Experimentally, Tb3Fe5O12 (Ia-3d) has a saturation moment per atom of 0.91 μB (garnet, saturation moment at 0 K). vdW-DF-cx predicts that terbium iron garnet (TbIG) (remark: 4f moments left out) has a magnetic moment of 0.25 μB/atom.

r2SCAN, Reuss's bound, as under hydrostatic pressure gives alunite (KAl3(SO4)2(OH)6) a K_0 of 57 GPa.

Experimentally, NiS2 (Pa-3) has a = 5.686 Å (295 K, diffraction). optB86b-vdW predicts that vaesite (nickel disulphide) has a unit-cell parameter a of 5.603 Å.

Measurements on ZnCr2O4 (Fd-3m) find a formation enthalpy of -1548.1 kJ/mol, or -2.2921 eV/atom (298 K). vdW-DF-cx predicts that zincochromite (zinc chromite) has an enthalpy of formation of -1.96 eV atom⁻¹.